First-principles data

carbon ditelluride (space group Pa-3, #205), at 2 GPa by HISS -> calculated band gap 1.36 eV
2H-NbS2 (space group P63/mmc), started as trigonal prismatic (2H) by HSE06+D3(BJ) -> calculated band gap 0.00 eV; vs observed: band gap 0 eV (2H, a metal, no gap)
strontium boride (space group Pm-3m, #221), -2.25% uniaxial strain along [110] by r2SCAN meta-GGA -> calculated band gap 0.00 eV; vs observed: unstrained SrB6 (cubic hexaboride (CaB6 type), Pm-3m): band gap 1.0 eV (20 K, ARPES)
O12 V2 W3 (space group Pbcn, #60) by DFT (PBEsol) -> calculated band gap 0.00 eV
Mn8 Pd1 Ru3 (space group P4/mmm, #123) by DFT (PBEsol) (remark: doubtful) -> calculated band gap 0.00 eV
O6 Pb2 Ru1 Ta1 (space group P4/mmm, #123), at 10 GPa by DFT (PBEsol) -> calculated band gap 0.00 eV
H6 Na1 O6 P1 (space group P212121, #19), at 7.5 GPa by r2SCAN meta-GGA -> calculated band gap 6.72 eV
Br5 Cl1 Ge1 Rb2 (space group I4mm, #107), +1.6% biaxial strain in the (001) plane by r2SCAN meta-GGA -> calculated band gap 1.26 eV
Al4 Co5 (space group I4/mmm, #139), on the lattice of Fe4Co5 by GAM -> calculated band gap 0.00 eV
Al4 Cu2 Mo1 Nb1 (space group P-4m2, #115) by r2SCAN meta-GGA -> calculated band gap 0.00 eV
Ca1 Cu1 Sb1 (space group P63/mmc, #194) by WC+SOC -> calculated band gap 0.00 eV
Lu1 O9 Sc2 Y3 (space group P3m1, #156) by HSE06 hybrid DFT -> calculated band gap 4.94 eV
alpha-O (space group C2/m), -4.5% biaxial strain in the (100) plane by r2SCAN0 -> calculated band gap 5.46 eV
Cd1 Cu2 S4 Si1 (space group I-42m, #121) by HSE06 hybrid DFT -> calculated band gap 2.31 eV; vs observed: Cd1 Cu2 S4 Si1 (Pmn21): optical gap 2.52 eV (at an unstated temperature, by diffuse reflectance spectroscopy)
Mn1 P2 Pd1 Zr4 (space group Pm, #6) by SCAN -> calculated band gap 0.00 eV
Sr3 Zn1 (space group P4/mmm, #123), +3% biaxial strain in the (001) plane, other dimensions held by HSE06 hybrid DFT -> calculated band gap 0.00 eV
C16H11ClO (space group P1, #1) by r2SCAN+D3(BJ) -> calculated band gap 2.37 eV
Co2 Ni1 O4 Si1 (space group Fmm2, #42) by HSE06 hybrid DFT -> calculated band gap 0.30 eV
Cd1 K2 Si1 Te4 (space group Fmm2, #42), +1.5% biaxial strain in the (010) plane by DD-PBE0+SOC -> calculated band gap 1.36 eV
Be1 Pb1 Se4 Zn2 (space group P3m1, #156) by GLLB-SC -> calculated band gap 1.37 eV
Hf3 S1 Se5 (space group P31m, #157) by rev-vdW-DF2 -> calculated band gap 0.44 eV
Hf4 S6 Se4 Sn1 (space group P3m1, #156), at 0.5 GPa by B1WC -> calculated band gap 1.31 eV
Cr2 Fe1 Pt9 (space group P4/mmm, #123) by HSE06 hybrid DFT -> calculated band gap 0.00 eV
TiAuF6 (space group Fm-3m) by TPSS -> calculated band gap 0.00 eV
ordered CsPbI0.75Cl2.25 (space group Pm, #6) by M05-2X -> calculated band gap 5.94 eV
alpha-tungstia (space group P4/nmm, #129), +1.5% shear strain between [001] and [100] by N12-SX -> calculated band gap 1.99 eV; vs observed: unstrained WO3 (P21/c): band gap 2.7 eV (indirect)
Ba2Ni3O8 (space group C2/m) by B3PW91 -> calculated band gap 2.47 eV
TiVMn4 (space group P-3m1) by r2SCAN meta-GGA -> calculated band gap 0.00 eV
S1 Se2 Te3 Zn6 (space group Pmm2, #25) by r2SCAN meta-GGA -> calculated band gap 1.44 eV
ordered Ba0.5Ca0.5HgBi2 (space group Imma, #74) by DFT-LDA -> calculated band gap 0.00 eV
WNi5Al4 (space group P4/mmm), on the lattice of WIr5Al4 by HSEsol -> calculated band gap 0.00 eV
Pr1 Rb1 Se2 (space group R-3m, #166) by PBEsol+U+SOC -> calculated band gap 1.74 eV